Crystal	Symmetry	Case	experiment	Functional	Result
monoclinic AgCrZrS4	P2/m	at the lattice parameters of AgCrZrSe4	-	HSEsol	largest spin moment on one atom 3.169 μB
monoclinic ZrPdTe2S2	P2/m	-	-	GGA-PBEsol	volume 22.1 Å³ per atom
rhombohedral PbHg6S7	R3m	-	-	GGA-PBE	lattice constant a 4.265 Å; lattice constant c 75.18 Å; density 6.877 g/cm³; mean distance to the nearest neighbour 2.611 Å
Cu2InAlO4	P-3m1	+1.2% uniaxial strain along [1-100]	-	GGA-PBE	volume 12.3 Å³ per atom
anatase-type zirconia	I4_1/amd	-	ZrO2 (P21/c): volume 11.74 Å³/atom (diffraction)	r²SCAN	volume 14.4 Å³ per atom
2H-aluminum phosphide	-	-	AlP (zincblende, F-43m): smallest direct gap 3.62 eV (300 K, excitonic gap, photoluminescence)	GW (G₀W₀@PBE)	calculated smallest direct gap 3.376 eV
cubic CoRu3Si8	Pm-3m	-	-	PET-OMat-S (machine-learned potential)	bulk modulus 153 GPa
A15 V3Si	Pm-3n	-0.5% biaxial strain in the (111) plane	-	r²SCAN	lowest optical phonon at the zone centre (negative if imaginary) 95.73 cm⁻¹